According to AM05, Ti3TaMn4 [Pmmm] has a DOS within ~0.4 eV of EF of 1.102 states/eV per atom.

According to GW (G0W0@PBEsol), BeO [P4_2/mnm] ((001) in-plane biaxial strain of +1%, no out-of-plane cell relaxation) has a theoretical direct band gap of 9.787 eV. Measurements on unstrained BeO (wurtzite, P63mc) find a band gap of 10.6 eV.